At the r2SCAN + SOC level, C21H14BrNO (P-1) shows a r2SCAN band gap with spin-orbit coupling of 1.72 eV.
At the r2SCAN + SOC level, MgCaSe2 (R-3m) shows a r2SCAN band gap with spin-orbit coupling of 2.79 eV.
According to r2SCAN + SOC, Ra2MgWO6 (Fm-3m) has a r2SCAN band gap with spin-orbit coupling of 3.29 eV.
According to r2SCAN + SOC, LiTa2SbO8 (Cmmm) has a r2SCAN band gap with spin-orbit coupling of 2.96 eV.
According to r2SCAN + SOC, wolframite-type indium orthovanadate has a r2SCAN band gap with spin-orbit coupling of 1.98 eV.
At the r2SCAN + SOC level, ordered Hf0.25Zr0.75S2 (R-3m) shows a r2SCAN band gap with spin-orbit coupling of 1.12 eV.
According to r2SCAN + SOC, KScP2O7 (P21/c) has a r2SCAN band gap with spin-orbit coupling of 5.61 eV.
According to r2SCAN + SOC, TiPaLiO5 (C2/c) has a r2SCAN band gap with spin-orbit coupling of 3.37 eV.
According to r2SCAN + SOC, Ga2Na2SiS6 (Fdd2) has a r2SCAN band gap with spin-orbit coupling of 3.40 eV. Measurements on it find a band gap of 3.93 eV (orthorhombic).
According to r2SCAN + SOC, NaPb2ICl4 (C2/m) has a r2SCAN band gap with spin-orbit coupling of 2.26 eV.
At the r2SCAN + SOC level, Y3K9Si12O32F2 (P-1) shows a r2SCAN band gap with spin-orbit coupling of 5.42 eV.
According to r2SCAN + SOC, urea (carbamide) (P-42_1m) has a r2SCAN band gap with spin-orbit coupling of 5.63 eV. In experiments on it, the optical gap is 6.18 eV (optical data).
According to r2SCAN + SOC, ordered Bi2Te1.5Se1.5 (R3m) has a r2SCAN band gap with spin-orbit coupling of 0.15 eV.
According to r2SCAN + SOC, AuPSe4 (P-1) has a r2SCAN band gap with spin-orbit coupling of 1.05 eV.
According to r2SCAN + SOC, C9H14Cl6N2O4 (P2_1) has a r2SCAN band gap with spin-orbit coupling of 4.33 eV.
At the r2SCAN + SOC level, AlInSe3 (C2/m) shows a r2SCAN band gap with spin-orbit coupling of 1.24 eV.